Within Boltzmann equation in PET-MAD, on a structure that the potential relaxed and DFT didn't, trigonal ordered Ga0.5Al0.5As0.5P0.5 (P3m1, trigonal) (temperature: 300) is found to have a coherence fraction κ_C/κ_L at room temperature (MLIP, BTE) of 1.01 %, a relative contribution of four-phonon processes to the scattering of heat-carrying modes at room temperature, from the Boltzmann transport equation with a machine-learned potential of 7.4 %, a Λ at κ_cum/κ_L = 0.5 (MLP-based phonon BTE, 300 K) of 117.6 nm, a MLIP lattice thermal conductivity in the a direction at room temperature from the phonon BTE of 36.03 W/(m·K), a MLIP-based phonon thermal conductivity in the b direction at room temperature from Boltzmann transport theory of 36.03 W/(m·K) and a κ_L along c at room temperature (MLIP-BTE) of 16.05 W/(m·K).
Within Boltzmann equation in PET-MAD, on a structure that the potential relaxed and DFT didn't, tetragonal Hg2GeTe4 (I-4, tetragonal) (temperature: 300) is found to have a coherence fraction κ_C/κ_L at room temperature (MLIP, BTE) of 4.66 %, a relative contribution of four-phonon processes to the scattering of heat-carrying modes at room temperature, from the Boltzmann transport equation with a machine-learned potential of 15.0 %, a Λ at κ_cum/κ_L = 0.5 (MLP-based phonon BTE, 300 K) of 74.5 nm, a MLIP lattice thermal conductivity in the a direction at room temperature from the phonon BTE of 1.16 W/(m·K), a MLIP-based phonon thermal conductivity in the b direction at room temperature from Boltzmann transport theory of 1.16 W/(m·K) and a κ_L along c at room temperature (MLIP-BTE) of 0.81 W/(m·K). In experiments on it, the thermal conductivity is 1 W/(m K) (polycrystal, 323 K, less the electrons' part).